First-principles data

With RPBE, we obtain for NbW3S8 [P-6m2] (-2% uniaxial strain along [0001]) a density of states within about 0.4 eV of the Fermi energy of 0.186 states/eV per atom.
With r²SCAN, we obtain for BaO [P4/nmm] (in the PbO lattice) an orientationally averaged effective hole mass (harmonic average) of 1.501 m₀.
With GGA-PBEsol, we obtain for β-Ag2Te (-3% isotropic strain within the (010) plane) a strain energy Es of 15.18 meV per atom and a direction-averaged in-plane stress σip (positive for tension) of -3.821 GPa.
Calculations on AgSbS2 [R-3] with GGA-PBEsol yield a theoretical direct gap Eg,dir of 0.784 eV. As measured, AgSbS2 (miargyrite, monoclinic, Cc) has a band gap of 1.72 eV (powder, diffuse reflectance spectroscopy).